Simulation summary

KCo4In2 in I4/mcm was studied in GGA-PBE, where its largest on-site spin moment equals 1.400 μ_B. TiO2 in I4_1/amd (cell parameters taken from HfO2) was studied in GGA-PBE, where its directional harmonic mean hole mass ⟨1/mh*⟩⁻¹ equals 1.119 m_0. As measured, unstrained TiO2 (anatase, I41/amd) has a hole mass of 0.8 m_e. Within PET-OMAD-S (machine-learned potential), NbP in P-6m2 ((10-10) plane strained biaxially by -0.75%) (remark: without LO-TO splitting) is found to have a top zone-centre optical mode of 370 cm^-1. Measurements on unstrained NbP (I41md) find a highest zone-centre phonon of 391 cm⁻¹ (single crystal, Raman at room temperature). Ge-IV was studied in GGA-PBE, where its atomic volume equals 22.0 Å^3/atom. As measured, Ge (Fd-3m) has a volume of 22.63 Å³/atom (diffraction). Within GW (G₀W₀@PBE), 3C-SiC in F-43m (+1% biaxial strain in the (111) plane) is found to have a computed energy gap of 2.07 eV. Experimentally, unstrained SiC (3C, F-43m) has a band gap of 2.36 eV (300 K). Within GGA-PBE, w-BN is found to have an ε(0) of 6.8. Experimentally, BN (phase not stated) has a static permittivity of 7.1. LiCo6P4 in P-6m2 (-2% biaxial strain in the (11-20) plane) was studied in GGA-PBE, where its strain along the (11-20) plane normal equals 1.574 %. Within LDA, ZrNbN2 in P4/mmm ((001) plane strained biaxially by +1%) is found to have a D(E) averaged from about 0.2 eV below to about 0.2 eV above EF of 0.446 states/eV per atom. LaZn2Pt3 in Cmmm was studied in GGA-PBE (remark: doubtful: the k-mesh, or the interpolation on it, may be too coarse), where its D(E) averaged from about 0.2 eV below to about 0.2 eV above EF equals 0.530 states/eV per atom. Al2GaBAs4 in P-42m ((001) plane strained biaxially by +2.4%) was studied in LDA, where its atomic volume equals 20.4 Å^3/atom. Within GGA-PBEsol, Mn5CdSe in P4/mmm ((001) plane strained biaxially by -0.8%) is found to have an atomic volume of 14.1 Å^3/atom. Within r²SCAN, 211 MAX phase V2AlC ((0001) plane strained biaxially by +2%) is found to have a unit cell dimension a of 2.945 Å, a cell length c of 12.95 Å, a density of 4.810 g/cc, an avg. NN distance rNN of 2.202 Å, a distance from aluminum to the closest atom in its first coordination shell of 2.731 Å and a longest Al bond length in the first coordination shell of 2.945 Å. As measured, unstrained V2AlC (P63/mmc) has a = 2.911, c = 13.101 Å (single crystal, single-crystal X-ray diffraction) and a density of 4.87 g/cm³ (theoretical density from lattice parameters). Within GGA-PBE, LiAgB2 in P-6m2 (at 6 GPa) is found to have an atomic volume of 11.1 Å^3/atom. Pb2BiTaO6 in Fm-3m was studied in WC, where its computed energy gap equals 0.60 eV. Within GGA-PBE, YCu4Al8 in I4/mmm is found to have a D(E) averaged from about 0.4 eV below to about 0.4 eV above EF of 0.278 states/eV per atom. Mg4TeSe3 in R3m was studied in GGA-PBEsol, where its average electron effective mass equals 0.18 m_0. Within PBE+U, K2Ag4Co2O5 in P2_1/c is found to have a formation enthalpy of -0.81 eV atom⁻¹. TaMoSn2S8 in Pmm2 ((010) plane strained biaxially by -0.5%) was studied in PBE+D3(BJ), where its D(E) averaged from about 0.4 eV below to about 0.4 eV above EF equals 0.391 states/eV per atom, its elastic strain energy equals 0.470 meV per atom and its average in-plane normal stress (+ tensile, − compressive) equals -0.745 GPa. MgPdO2 in R-3m was studied in r²SCAN, where its lowest zone-center optical phonon frequency (negative if imaginary) equals -190.7 cm^-1. Within PBEsol+U, ScBi2FeO6 in R3 ((0001) plane strained biaxially by -2%) is found to have a net magnetization of 0.50 μB per atom. BaH2 in Fm-3m was studied in GGA-PBEsol, where its atomic volume equals 20.2 Å^3/atom. Experimentally, BaH2 (Pnma) has a volume of 18.54 Å³/atom (diffraction). CdGeO3 in R-3c ((0001) plane strained biaxially by -2%) was studied in GGA-PBEsol, where its lowest zone-center optical phonon frequency (negative if imaginary) equals 41.92 cm^-1, its average electronic part of the relative permittivity equals 4.984 and its mean long-wavelength refractive index equals 2.233. Within LAK, InAlCO in P3m1 (-2.4% biaxial strain in the (0001) plane) (remark: doubtful: the average over energy may be far from the value at the Fermi level itself, and can even change the other way) is found to have a D(E) averaged from about 0.2 eV below to about 0.2 eV above EF of 0.089 states/eV per atom. monoclinic WO3 in P2_1/c was studied in GGA-PBE, where its atomic volume equals 14.3 Å^3/atom. In experiments on it, the volume is 13.22 Å³/atom (diffraction). Cr4O5 in Cmcm was studied in GGA-PBEsol (remark: doubtful: it includes the strain energy of another functional's geometry), where its formation enthalpy equals -1.68 eV atom⁻¹. Within GGA-PBEsol, Ge3C in P-4m2 ((110) plane strained biaxially by -1.2%) is found to have an atomic volume of 16.6 Å^3/atom. Ba2TiSnO6 in P4/mmm (-1.6% biaxial strain in the (100) plane) was studied in GGA-PBE (remark: doubtful), where its directional harmonic mean hole mass ⟨1/mh*⟩⁻¹ equals 1.186 m_0. Within GGA-PBE, CrMn3O8 in C2/m (uniaxial strain ε = -0.8% along [001]) is found to have an atomic volume of 9.4 Å^3/atom. SnC in Fm-3m was studied in LDA, where its D(E) averaged from about 0.2 eV below to about 0.2 eV above EF equals 0.442 states/eV per atom and its average Fermi velocity equals 6.972 10⁵ m/s. Within r²SCAN+rVV10, HfSi3O8 in C2 (cell parameters taken from GeSi3O8) is found to have an average electron effective mass of 0.55 m_0. Within GGA-PBE, VAl5 in R-3c ((0001) plane strained biaxially by +2%) is found to have a unit cell dimension a of 5.043 Å, a cell length c of 25.84 Å, a density of 3.253 g/cc, an avg. NN distance rNN of 2.707 Å, a distance from aluminum to the closest atom in its first coordination shell of 2.697 Å and a longest Al bond length in the first coordination shell of 3.125 Å. Within GGA-PBE, CrN in Fm-3m (cell parameters taken from NbN) is found to have a net magnetization of 1.45 μB per atom.